* ZrHf3O8 (space group P-4m2), using the ZrTi3O8 cell parameters: PBE (remark: doubtful) harmonic mean of the directional hole effective masses 0.967 m₀
* Zn4V2O9 (space group P-3c1): r2SCAN largest on-site spin moment 0.000 Bohr magnetons
* GaInO3 (space group R32): MACE-MPA-0 (machine-learned potential) E_form -1.8 eV atom⁻¹
* W3MoS8 (space group P-6m2): PBE+D3(BJ) theoretical energy band gap 0.8 eV [measured: Mo0.25W0.75S2 (alloy, P63/mmc): band gap 2.27 eV (1 layer, 300 K, scanning tunnelling spectroscopy)]